- MoNbSe4 (Cmm2): PBEsol+DMFT largest lasting moment of a d shell in the paramagnet 0.201 μB, largest instantaneous moment of a d shell 1.780 μB, mass enhancement of the quasiparticles 1.136
- Au5AgP (P4/mmm): DFT (r2SCAN) volume 17.9 Å³ per atom
- ZnLaCa (I4mm): DFT-PBEsol elastic constant C13 23.32 GPa, elastic constant C33 48.47 GPa, elastic constant C44 23.97 GPa, Poisson's ratio (Hill average) 0.229, longitudinal speed of sound in a polycrystal 3.608 km/s, transverse speed of sound in a polycrystal 2.140 km/s
- LaCrC2 (Amm2), at 4 GPa: OFR2 density of states within about 0.2 eV of the Fermi level 0.358 states/eV per atom, mean Fermi velocity 3.223 10⁵ m/s, spin polarisation near the Fermi level 25.91 %, largest spin moment on one atom 1.802 μB
- C10H2CuF12O4 (P-1), at 2 GPa: HSE06+D3(BJ) computed band gap 3.74 eV
- IrPb (Cmcm): MN15-L reflectance at 589 nm 59.02 %, refractive index at 589 nm 2.659, extinction coefficient at 589 nm 3.545, refractive index at 193 nm 1.232, extinction coefficient at 193 nm 2.146
- ZrTa4CrB6 (P2/m): optB88-vdW density of states within about 0.4 eV of the Fermi level 0.299 states/eV per atom
- hexaindium heptasulfide (P2_1/m), (010) in-plane biaxial strain of -1.5%: DFT (r2SCAN) lattice constant a 9.030 Å, lattice constant b 3.948 Å, lattice constant c 17.11 Å, density 5.082 g/cm³, mean distance to the nearest neighbour 2.595 Å, shortest distance from In to its first shell of neighbours 2.518 Å; vs measured: In6S7 (P21/m): a = 9.09, b = 3.887 Å (crystal structure determination, on the paper's own axes)
- BiAuSr (P6_3/mmc): PET-OMat-S (machine-learned potential) bulk modulus 43 GPa
- Ga4Al3N4P3 (Imm2): revTPSS (remark: doubtful: it includes the strain energy of another functional's geometry) formation energy -0.43 eV per atom
- C8H10N2O6 (P1), at 4.5 GPa: DD-RSH-CAM computed smallest direct gap 6.140 eV
- NbScBa2O6 (Amm2), (010)-plane biaxial strain: -4.5%, cell clamped out of plane: hybrid DFT (HSE06) computed band gap 2.05 eV
- Ti4MoAl3 (P4/mmm): DFT (r2SCAN) density 4.774 g/cm³, mean distance to the nearest neighbour 2.742 Å, lattice constant a 3.272 Å, lattice constant c 11.97 Å, mean distance from the Al site to its 8 nearest neighbours 2.767 Å
- BGO (I4/mmm), under uniaxial strain of +4.5% in the [110] direction: HSE06+D3(BJ) onset of strong absorption (10 per μm) 4.810 eV, reflectance at 589 nm 16.76 %, refractive index at 589 nm 2.386, extinction coefficient at 589 nm 0.000, refractive index at 193 nm 2.931, extinction coefficient at 193 nm 1.579; vs measured: unstrained Bi4Ge3O12 (I-43d): refractive index = 2.1 (single crystal, at 480 nm)
- AlIn3Sb4 (P-1), C2/m-ordered, unlike-pair fraction 42%: DFT (r2SCAN) density of states within about 0.4 eV of the Fermi level 0.526 states/eV per atom
- Zr2MoN (Immm): DFT (LDA) density of states within about 0.2 eV of the Fermi level 0.736 states/eV per atom, mean Fermi velocity 3.068 10⁵ m/s
- Pb5MgSe6 (R32): DFT (LDA) computed band gap 0.84 eV
- AuAg2Sn3 (P63/mmc): DFT (LDA) density of states within about 0.4 eV of the Fermi level 0.358 states/eV per atom
- AlCr (Pm-3m): LAK (remark: not the ground state) magnetic moment 1.46 μB per atom
- TlYSe2 (R-3m), cell parameters taken from ScTlSe2: PET-OMat-S (machine-learned potential) shear modulus (Hill average) 29.66 GPa, Young's modulus (Hill average) 76.04 GPa, elastic constant C11 97.17 GPa, elastic constant C12 31.98 GPa, elastic constant C13 41.11 GPa, elastic constant C33 101.4 GPa
- vacancy-ordered double perovskite rubidium hexachlorotellurate(IV): HSE06@PBE computed smallest direct gap 3.552 eV
- tetragonal SRO327, (001) in-plane biaxial strain of -2.4%: DFT-PBEsol density of states within about 0.4 eV of the Fermi level 0.522 states/eV per atom, spin polarisation near the Fermi level 4.19 %, largest spin moment on one atom 0.444 μB
- Ni4PtPd2Cr (P4/mmm): DFT (r2SCAN) (remark: not the ground state) magnetic moment 0.81 μB per atom
- Hf5Hg4Al (P4/mmm): r²SCAN+SOC density of states within about 0.2 eV of the Fermi level 0.782 states/eV per atom